First-principles data

At the HSE06 hybrid DFT level, KBa2PCl2 [P-3m1] shows a calculated least direct gap of 2.11 eV and a calculated band gap with spin-orbit coupling of 2.10 eV.
At the r2SCAN meta-GGA level, Tl4V2O7 [P-3m1] shows a calculated least direct gap of 2.71 eV.
According to HSE06 hybrid DFT, AgAuInGaO4 [P2/m] has a calculated least direct gap of 2.06 eV, a calculated band gap with spin-orbit coupling of 1.37 eV, a density of 8.58 g/cm³ and an energy above competing phases of 21 meV/atom.
According to r2SCAN meta-GGA, TiNbO3(PO4) [P1] has a calculated least direct gap of 2.65 eV.
At the HSE06+D3 level, HgZn2S3 [Cmc21] shows a calculated least direct gap of 2.30 eV, a calculated band gap with spin-orbit coupling of 2.29 eV, a density of 5.66 g/cm³ and an energy above competing phases of 7 meV/atom.
According to HSE06 hybrid DFT, K2La2Zr3O10 [P21/c] has a calculated least direct gap of 5.26 eV.
At the HSE06 hybrid DFT level, Ca2BiScO6 [P21/c] shows a calculated least direct gap of 3.88 eV.
According to HSE06 hybrid DFT, CsCl-type RbI [Pm-3m] has a calculated least direct gap of 4.83 eV. As measured, RbI (rocksalt, Fm-3m) has a band gap of 6.1 eV.